r2SCAN+D3(BJ) predicts that CO₂ in Pnma has a G_VRH of 4.18 GPa, a polycrystalline Young's modulus (Hill) of 10.84 GPa and a νH of 0.297. Measurements on CO2 (Pa-3) find a Poisson's ratio of 0.26 (80 K). Measurements on CO2 (solid, Pa-3) find a Young's modulus of 13.12 GPa (80 K). MACE-MPA-0 (machine-learned potential) gives V4AuAlC2 in P-6m2 a G_VRH of 82.97 GPa, a polycrystalline Young's modulus (Hill) of 215.8 GPa, an elastic stiffness coefficient c11 of 296.5 GPa, an elastic stiffness coefficient c12 of 124.2 GPa, an elastic stiffness coefficient c13 of 119.6 GPa and an elastic stiffness coefficient c33 of 302.6 GPa. PET-OMAD-S (machine-learned potential) predicts that Mg2PbZnTe4 in Cm has a G_VRH of 9.12 GPa, a polycrystalline Young's modulus (Hill) of 24.36 GPa, a νH of 0.335, a polycrystalline longitudinal sound velocity of 2.625 km/s, a speed of sound (shear waves, polycrystal) of 1.307 km/s and a θD from the mean sound velocity of 137.1 K. optB88-vdW gives Sr₃SnS in Pm-3m a G_VRH of 24.42 GPa, a polycrystalline Young's modulus (Hill) of 60.01 GPa, an elastic stiffness coefficient c11 of 92.36 GPa, an elastic stiffness coefficient c12 of 9.12 GPa, an elastic stiffness coefficient c44 of 16.83 GPa and a νH of 0.229. r2SCAN meta-GGA gives AgGa₂S₃Br in Cm (on the lattice of AgGa2S3I) a G_VRH of 16.25 GPa, a polycrystalline Young's modulus (Hill) of 41.67 GPa, a νH of 0.282, a polycrystalline longitudinal sound velocity of 3.626 km/s and a speed of sound (shear waves, polycrystal) of 1.999 km/s. SevenNet-0 (machine-learned potential) predicts that Hf2Si in P-62m has a G_VRH of 40.76 GPa, a polycrystalline Young's modulus (Hill) of 111.5 GPa, a total energy with respect to the I4/mcm structure of 69.75 meV atom⁻¹, a νH of 0.368, a polycrystalline longitudinal sound velocity of 4.179 km/s and a speed of sound (shear waves, polycrystal) of 1.911 km/s. DFT (PBEsol) gives Ca₂SiSe₄ in Cmmm a G_VRH of 26.12 GPa, a polycrystalline Young's modulus (Hill) of 65.16 GPa, a νH of 0.247, a polycrystalline longitudinal sound velocity of 4.533 km/s, a speed of sound (shear waves, polycrystal) of 2.626 km/s and a θD from the mean sound velocity of 290.8 K. MACE-MPA-0 (machine-learned potential) gives CaRuCuSi2 in F222 (F222 order) a G_VRH of 50.39 GPa, a polycrystalline Young's modulus (Hill) of 129.6 GPa, a highest Gamma-point phonon wavenumber of the calculated cell of 346.4 cm^-1, a ΔE relative to the I-4m2 configuration of -22.39 meV atom⁻¹, a νH of 0.286 and a polycrystalline longitudinal sound velocity of 5.713 km/s. SevenNet-0 (machine-learned potential) predicts that Ca₂LaNbO₆ in C2/m has a G_VRH of 47.38 GPa, a polycrystalline Young's modulus (Hill) of 125.7 GPa, a νH of 0.326, a polycrystalline longitudinal sound velocity of 6.308 km/s, a speed of sound (shear waves, polycrystal) of 3.203 km/s and a θD from the mean sound velocity of 436.6 K. rigid-ion Morse (force field) predicts that Sr4MgO5 in I4/m has a G_VRH of 46.20 GPa, a polycrystalline Young's modulus (Hill) of 116.8 GPa, an elastic stiffness coefficient c11 of 162.5 GPa, an elastic stiffness coefficient c12 of 51.60 GPa, an elastic stiffness coefficient c13 of 34.52 GPa and an elastic stiffness coefficient c33 of 174.6 GPa. SevenNet-l3i5 (machine-learned potential) predicts that SrLa2TiO6 in R-3 has a G_VRH of 44.95 GPa, a polycrystalline Young's modulus (Hill) of 114.9 GPa, an elastic stiffness coefficient c11 of 186.5 GPa, an elastic stiffness coefficient c12 of 72.47 GPa, an elastic stiffness coefficient c13 of 31.22 GPa and an elastic stiffness coefficient c33 of 148.0 GPa. PET-OMat-S (machine-learned potential) predicts that Hf₂ZrCr₃N₆ in P-62m has a G_VRH of 152.8 GPa, a polycrystalline Young's modulus (Hill) of 391.3 GPa, an elastic stiffness coefficient c11 of 437.1 GPa, an elastic stiffness coefficient c12 of 177.0 GPa, an elastic stiffness coefficient c13 of 200.9 GPa and an elastic stiffness coefficient c33 of 711.6 GPa. PET-OMat-S (machine-learned potential) predicts that Fe4Co3PtB4 in Amm2 has a G_VRH of 96.61 GPa, a polycrystalline Young's modulus (Hill) of 254.4 GPa, a νH of 0.317, a polycrystalline longitudinal sound velocity of 6.178 km/s, a speed of sound (shear waves, polycrystal) of 3.200 km/s and a θD from the mean sound velocity of 505.9 K. SevenNet-0 (machine-learned potential) gives ordered MgS₀.₈Te₀.₂ in I-4 a G_VRH of 17.67 GPa, a polycrystalline Young's modulus (Hill) of 47.05 GPa, an elastic stiffness coefficient c11 of 65.56 GPa, an elastic stiffness coefficient c12 of 34.17 GPa, an elastic stiffness coefficient c13 of 39.57 GPa and an elastic stiffness coefficient c33 of 61.23 GPa. MEAM (force field) predicts that Pt₅Cu in Amm2 has a G_VRH of 65.24 GPa, a polycrystalline Young's modulus (Hill) of 180.2 GPa, a total energy with respect to the Cmmm structure of 36.79 meV atom⁻¹, a νH of 0.382, a polycrystalline longitudinal sound velocity of 4.165 km/s and a speed of sound (shear waves, polycrystal) of 1.823 km/s. MACE-MPA-0 (machine-learned potential) predicts that HfMo6P4 in P-6m2 has a G_VRH of 65.54 GPa, a polycrystalline Young's modulus (Hill) of 176.8 GPa, an elastic stiffness coefficient c11 of 273.2 GPa, an elastic stiffness coefficient c12 of 179.3 GPa, an elastic stiffness coefficient c13 of 149.7 GPa and an elastic stiffness coefficient c33 of 259.4 GPa. SevenNet-0 (machine-learned potential) predicts that CoPt2Ni6 in C2/m has a G_VRH of 61.20 GPa, a polycrystalline Young's modulus (Hill) of 170.0 GPa, a νH of 0.389, a polycrystalline longitudinal sound velocity of 5.216 km/s, a speed of sound (shear waves, polycrystal) of 2.224 km/s and a θD from the mean sound velocity of 327.4 K. DFT (PBEsol) predicts that Na2ZrTeO6 in R-3 (remark: doubtful) has a G_VRH of 73.29 GPa, a polycrystalline Young's modulus (Hill) of 186.5 GPa, an elastic stiffness coefficient c44 of 59.99 GPa, a νH of 0.273, a polycrystalline longitudinal sound velocity of 6.874 km/s and a speed of sound (shear waves, polycrystal) of 3.844 km/s. PET-OMat-S (machine-learned potential) gives TiCo2Si6 in P-3m1 a G_VRH of 63.05 GPa, a polycrystalline Young's modulus (Hill) of 164.4 GPa, an elastic stiffness coefficient c11 of 205.3 GPa, an elastic stiffness coefficient c12 of 121.3 GPa, an elastic stiffness coefficient c13 of 88.64 GPa and an elastic stiffness coefficient c33 of 250.2 GPa. MACE-MPA-0 (machine-learned potential) gives RhPt₅Ag₄ in P4/mmm a G_VRH of 52.67 GPa, a polycrystalline Young's modulus (Hill) of 141.8 GPa, an elastic stiffness coefficient c11 of 286.0 GPa, an elastic stiffness coefficient c12 of 70.12 GPa, an elastic stiffness coefficient c13 of 120.2 GPa and an elastic stiffness coefficient c33 of 192.2 GPa. PET-OMat-S (machine-learned potential) predicts that Al₂Si₂O₇ in Fd-3m has a G_VRH of 86.30 GPa, a polycrystalline Young's modulus (Hill) of 232.5 GPa, an elastic stiffness coefficient c11 of 568.1 GPa, an elastic stiffness coefficient c12 of 96.32 GPa, an elastic stiffness coefficient c44 of 37.11 GPa and a νH of 0.347. DFT (PBEsol) gives KLiPb₂S₃ in Cm a G_VRH of 7.21 GPa, a polycrystalline Young's modulus (Hill) of 17.76 GPa, a νH of 0.232, a polycrystalline longitudinal sound velocity of 2.181 km/s and a speed of sound (shear waves, polycrystal) of 1.289 km/s. EAM (force field) gives Co₂Pt₂Ni₃ in Cm a G_VRH of 59.55 GPa, a polycrystalline Young's modulus (Hill) of 162.7 GPa, a νH of 0.366, a polycrystalline longitudinal sound velocity of 4.517 km/s, a speed of sound (shear waves, polycrystal) of 2.078 km/s and a θD from the mean sound velocity of 306.5 K. PET-OMat-S (machine-learned potential) gives TaNb4Mo5 in P4/mmm a G_VRH of 56.50 GPa, a polycrystalline Young's modulus (Hill) of 155.8 GPa, an elastic stiffness coefficient c11 of 338.3 GPa, an elastic stiffness coefficient c12 of 150.8 GPa, an elastic stiffness coefficient c13 of 150.9 GPa and an elastic stiffness coefficient c33 of 339.3 GPa. SevenNet-0 (machine-learned potential) gives LiAlSe₂ in R3m a G_VRH of 15.49 GPa, a polycrystalline Young's modulus (Hill) of 40.05 GPa, an elastic stiffness coefficient c11 of 66.68 GPa, an elastic stiffness coefficient c12 of 32.01 GPa, an elastic stiffness coefficient c13 of 14.11 GPa and an elastic stiffness coefficient c33 of 46.53 GPa. SevenNet-l3i5 (machine-learned potential) gives W₄Ag in I4/m a G_VRH of 71.74 GPa, a polycrystalline Young's modulus (Hill) of 196.5 GPa, an elastic stiffness coefficient c11 of 372.4 GPa, an elastic stiffness coefficient c12 of 166.3 GPa, an elastic stiffness coefficient c13 of 217.7 GPa and an elastic stiffness coefficient c33 of 309.9 GPa. PET-OMat-S (machine-learned potential) predicts that Ni2CuSn in P4/mmm (on the lattice of Pd2CuSn) has a G_VRH of 29.36 GPa, a polycrystalline Young's modulus (Hill) of 74.50 GPa, an elastic stiffness coefficient c11 of 93.17 GPa, an elastic stiffness coefficient c12 of 32.38 GPa, an elastic stiffness coefficient c13 of 35.88 GPa and an elastic stiffness coefficient c33 of 88.63 GPa. PET-MAD-S 1.6 (machine-learned potential) predicts that La2HfRh4Sn3 in P-4m2 has a G_VRH of 22.99 GPa, a polycrystalline Young's modulus (Hill) of 64.33 GPa, an elastic stiffness coefficient c11 of 129.1 GPa, an elastic stiffness coefficient c12 of 85.81 GPa, an elastic stiffness coefficient c13 of 95.52 GPa and an elastic stiffness coefficient c33 of 148.5 GPa. MACE-MPA-0 (machine-learned potential) predicts that Mn₄Fe in I4/m (remark: doubtful: it relaxed to a cell whose proportions differ from the given one's by over 8%) has a G_VRH of 75.33 GPa, a polycrystalline Young's modulus (Hill) of 187.9 GPa, an elastic stiffness coefficient c11 of 237.1 GPa, an elastic stiffness coefficient c12 of 24.30 GPa, an elastic stiffness coefficient c13 of 107.9 GPa and an elastic stiffness coefficient c33 of 159.3 GPa. MACE-MPA-0 (machine-learned potential) predicts that Ir₂Ni in Cmcm has a G_VRH of 141.9 GPa, a polycrystalline Young's modulus (Hill) of 371.8 GPa, a νH of 0.310, a polycrystalline longitudinal sound velocity of 5.316 km/s, a speed of sound (shear waves, polycrystal) of 2.790 km/s and a θD from the mean sound velocity of 390.6 K. DFT (PBEsol) gives ordered Mg₀.₂₅Cd₀.₇₅S in R-3m a G_VRH of 40.68 GPa, a polycrystalline Young's modulus (Hill) of 104.9 GPa, an elastic stiffness coefficient c11 of 136.9 GPa, an elastic stiffness coefficient c12 of 54.23 GPa and an elastic stiffness coefficient c13 of 57.98 GPa. PET-OMat-S (machine-learned potential) gives YZn₄Ga₂ in Cmmm (at 5 GPa) a G_VRH of 45.03 GPa, a polycrystalline Young's modulus (Hill) of 117.2 GPa, a νH of 0.301, a polycrystalline longitudinal sound velocity of 4.735 km/s, a speed of sound (shear waves, polycrystal) of 2.527 km/s and a θD from the mean sound velocity of 330.3 K.